Computed values

Within r2SCAN meta-GGA, a t-zirconium oxide(101) slab (slab thickness = 11.8 Å) is found to have an electron affinity of 2.87 eV. Experimentally, ZrO2 (phase not stated) has an electron affinity of 2.5 eV.

ordered In0.2Ga0.4Al0.4As (space group R3m, #160) was studied in PET-OMAD-S (machine-learned potential), where its elastic Debye temperature equals 301.9 K.

Within PBE+D3, the (0001) surface of alpha-quartz SiO2 (space group P3121) (9.1 Å film) is found to have a surface energy of 2.54 J/m². Experimentally, SiO2 (quartz, P3121) has a mean surface energy of 0.78 J/m² (powder).

zinc-blende boron monoarsenide was studied in HSE06@PBE, where its theoretical band gap equals 1.85 eV. Experiment gives it a band gap of 1.82 eV (cubic (zinc blende), single crystal, 300 K, UV-visible absorption).

Within DFT-LDA, ZnNi2O4 (space group Fd-3m, #227) is found to have a volume of 9.4 Å³ per atom.

The (11-20) surface of Ag2Cu2Al (space group R3m) (4.2 Å film) was studied in DFT (PBE) (remark: doubtful: it includes the strain energy of another functional's geometry), where its surface energy equals 1.03 J/m².

Within PBE+D3(BJ), ordered Hf0.5Zr0.5Cl3 (space group P-31m, #162) is found to have a density of states within about 0.4 eV of the Fermi level of 0.296 states/eV per atom.

Within revPBE+D3(BJ), the (11-20) surface of Ga2AsSb (space group P3m1) (4.2 Å film) is found to have an ionization potential of 5.10 eV.